DFT results

[BLYP] Cu₂NiCo₃ (space group #6): theoretical bandgap energy = 0.00 eV
[PBEsol] AlCu₂PtSc₄ (space group #166), (112̄0) facet, d_slab = 9.2 Å: density of electronic states g(E) within roughly 0.2 eV on either side of the Fermi level = 0.769 states/eV per atom
[HSE06] HfCu₂As₂ (space group #164), Si replacing As, 1 of 18 replaced: density of electronic states g(E) within roughly 0.4 eV on either side of the Fermi level = 0.106 states/eV per atom
[PBEsol] Sc2CoAl3 (space group P63/mmc), neutral Sc vacancy, 36-atom cell, from the pure elements: formation energy E_f = 2.70 eV
[r²SCAN+SOC] BaCaSn (space group Pnma), (010) surface, 7.9 Å film: conduction band minimum below the vacuum level = 2.87 eV
[r²SCAN+D3(BJ)-ATM] Nb₃B₂ (space group #127), Ge replacing Nb (6-fold site), 1 of 18 replaced: density of electronic states g(E) within roughly 0.4 eV on either side of the Fermi level = 0.319 states/eV per atom
[PBEsol] Pt₂LaMg₂ (space group #123): density of electronic states g(E) within roughly 0.4 eV on either side of the Fermi level = 0.531 states/eV per atom
[PET-OMat-S (machine-learned potential)] ZrSc₃ (space group #12), neutral Zr vacancy, Sc-rich limit, 32-atom supercell: formation energy E_f = 1.59 eV
[PBEsol] In₂Mg₆N (space group #225), neutral In vacancy, supercell size: 72 atoms: density of electronic states g(E) within roughly 0.4 eV on either side of the Fermi level = 0.385 states/eV per atom
[r²SCAN+D3(BJ)-ATM] Ge₂VF₈ (space group #12), neutral F vacancy (next to 1 Ge), supercell size: 33 atoms: net spin magnetic moment per cell = 4 Bohr magnetons, largest single-site spin moment (m_max) = 1.240 Bohr magnetons
[rev-vdW-DF2] LaPd4Sn2 (space group P42/mnm), (001) surface, 4.2 Å film: workfunction = 4.01 eV
[HSE06] zinc bromide (ZnBr₂), two-dimensional structure: ionization potential = 7.85 eV
[vdW-DF-cx] InCuAu (space group #139) (remark: doubtful: it includes the strain energy of another functional's geometry): ΔHf = -0.08 eV/atom
[r2SCAN] TiScN (space group #62): density of electronic states g(E) within roughly 0.4 eV on either side of the Fermi level = 0.722 states/eV per atom
[HSE06] GaFeMn₂ (space group #216): density of electronic states g(E) within roughly 0.2 eV on either side of the Fermi level = 0.633 states/eV per atom, spin polarization around the Fermi energy = -60.33 %, largest single-site spin moment (m_max) = 3.586 Bohr magnetons
[HSE06] ordered YSc₀.₅Al₀.₅N₂ (space group #82), O replacing N, 25% O doping: theoretical widest DOS gap near the Fermi level EF = 1.576 eV, theoretical E_LUMO − E_HOMO = 0.029 eV, net spin magnetic moment per cell = 1 Bohr magnetons, largest single-site spin moment (m_max) = 0.104 Bohr magnetons
[PBEsol+DMFT] CuNiTe, (001)-cut slab, approximately 12 Å thick, indexed in the unit cell of the ordered structure: largest long-lived d-shell local moment in the paramagnetic state = 0.097 Bohr magnetons, largest instantaneous d-electron local moment = 0.936 Bohr magnetons, quasi-particle mass in units of the bare band mass = 1.290
[HSE12s] Al₂CuNi₃Hf₂ (space group #156): theoretical bandgap energy = 0.00 eV
[PBEsol] CoFe₃Si₄ (space group #146): unit cell dimension a = 6.221 Å, c-axis length = 7.647 Å
[HSE06] Sn₃AlLa₄ (space group #25), Ge replacing Al, 1 of 4 replaced: density of electronic states g(E) within roughly 0.4 eV on either side of the Fermi level = 0.642 states/eV per atom
[mBEEF] HfSc₂B₆ (space group #191), (101̄0) facet, d_slab = 18.8 Å: theoretical bandgap energy = 0.00 eV
[PBEsol] TaCuAg₂Te₄ (space group #111), Zn replacing Cu, 1 of 4 replaced (remark: doubtful): substitution energy = 0.82 eV
[MACE-MPA-0 (machine-learned potential)] tungsten digermanide (WGe₂) (space group #139), Pd replacing W, 1 of 9 replaced: substitution energy = 0.13 eV
[r2SCAN] RuV₈ (space group #139), Nb replacing vanadium (next to 2 Ru and 6 V), 1 of 24 replaced: density of electronic states g(E) within roughly 0.4 eV on either side of the Fermi level = 1.165 states/eV per atom
[HSE06] ordered GaP₀.₅Sb₀.₅ (space group #1): theoretical widest DOS gap near the Fermi level EF = 1.051 eV, theoretical E_LUMO − E_HOMO = 1.051 eV
[PET-OMAD-S (machine-learned potential)] Ti3RhPt2 (space group P4/mmm): isotropic shear modulus μ (Hill approximation) = 64.69 GPa, modulus of elasticity (Hill average) = 174.3 GPa, elastic stiffness c11 = 287.3 GPa, elastic stiffness c12 = 116.8 GPa, elastic stiffness c13 = 152.3 GPa, elastic stiffness c33 = 304.5 GPa
[PBEsol] CaP3, (110) film, about 11 Å thick: workfunction = 3.96 eV
[PBEsol] Hf2ZnN, (11-20) film, about 10 Å thick (on the ordered crystal's own axes), with Mn for the outermost Zn: magnetic moment per atom = 0.25 μ_B/atom
[PBEsol] double perovskite OsCoSr₂O₆ (space group #87), (1 0 0) facet, d_slab = 5.5 Å (remark: doubtful): magnetic moment per atom = 0.10 μ_B/atom
[HSE06] Ga₂RuY₆ (space group #157), neutral Ru on the Y site (12-fold site), supercell size: 27 atoms (remark: doubtful: the average over energy may be far from the value at the Fermi level itself, and can even change the other way): density of electronic states g(E) within roughly 0.4 eV on either side of the Fermi level = 0.606 states/eV per atom
[rVV10] SiGe3S4 (space group Cm): ΔHf = -0.36 eV/atom
[SevenNet-0 (machine-learned potential)] ditungsten boride (W₂B) (space group #140): V/N = 12.5 Å^3/atom; vs experiment: volume = 12.26 Å³/atom (diffraction)